DFT results

tetragonal GePdNi2Si2 (space group P4mm) was studied in WC, where its volume equals 13.4 Å³ per atom.
Within PET-OMat-S (machine-learned potential), CuAgO (space group Cmcm) is found to have a volume of 14.1 Å³ per atom.
Within r2SCAN, cubic Mg3CdO4 (space group P-43m) is found to have a volume of 12.9 Å³ per atom.
orthorhombic PdSbAs (space group Pmn21) was studied in PBEsol, where its volume equals 20.8 Å³ per atom.
orthorhombic HgTa2O6 (space group Imm2) was studied in r2SCAN, where its volume equals 13.1 Å³ per atom.
Mg6Ga3Si2Ge (space group C2) (-0.8% biaxial strain in the (001) plane) was studied in HISS, where its volume equals 19.2 Å³ per atom.
Within r2SCAN+D3(BJ), cubic BaRaCaWO6 (space group F-43m) is found to have a volume of 15.0 Å³ per atom.
MnSTe (space group F-43m) was studied in HISS, where its volume equals 18.4 Å³ per atom.
monoclinic Ba2LaZrO6 (space group C2/m) (at 8 GPa) was studied in PET-MAD-S 1.6 (machine-learned potential), where its volume equals 15.7 Å³ per atom.
Within vdW-DF3-opt1, tetragonal SrGa2Bi (space group P4/mmm) is found to have a volume of 25.6 Å³ per atom.
hexagonal FeGa2Si (space group P63/mmc) was studied in PBEsol, where its volume equals 13.4 Å³ per atom.
As measured, unstrained ZnSe (P63mc) has a volume of 22.39 Å³/atom (diffraction). Within PBEsol, wurtzite zinc selenide (-1.5% biaxial strain in the (10-10) plane) is found to have a volume of 22.0 Å³ per atom.
tetragonal RhZn2Al (space group I-4m2) was studied in HSE06, where its volume equals 13.8 Å³ per atom.
Within r2SCAN, hexagonal NbPdSi (space group P-62m) is found to have a volume of 15.1 Å³ per atom.
ScHf2Pt3 (space group P4/mmm) was studied in AM05, where its volume equals 17.7 Å³ per atom.
Within PET-OMat-S (machine-learned potential), Ta6TiVCo4 (space group Amm2) is found to have a volume of 15.1 Å³ per atom.
Within r2SCAN, trigonal CsMgRhCl6 (space group P312) is found to have a volume of 30.2 Å³ per atom.
rhombohedral W2CoIr3 (space group R-3m) was studied in MS-PBEl (remark: not the ground state), where its volume equals 14.3 Å³ per atom.
Within r2SCAN, trigonal In3NSb2 (space group P3m1) is found to have a volume of 28.1 Å³ per atom.
Within HSE06, tetragonal HfTiTa2Ge2 (space group P4mm) is found to have a volume of 17.6 Å³ per atom.
SiGe2 (space group C2221) was studied in PET-OMat-S (machine-learned potential), where its volume equals 20.4 Å³ per atom.
tetragonal BaAgZnGa2 (space group I-4m2) was studied in r2SCAN, where its volume equals 22.7 Å³ per atom.
Within PBEsol, Sc2InGaN4 (space group R3m) is found to have a volume of 11.0 Å³ per atom.
Cd2BeSSe2 (space group P3m1) was studied in PBEsol, where its volume equals 23.1 Å³ per atom.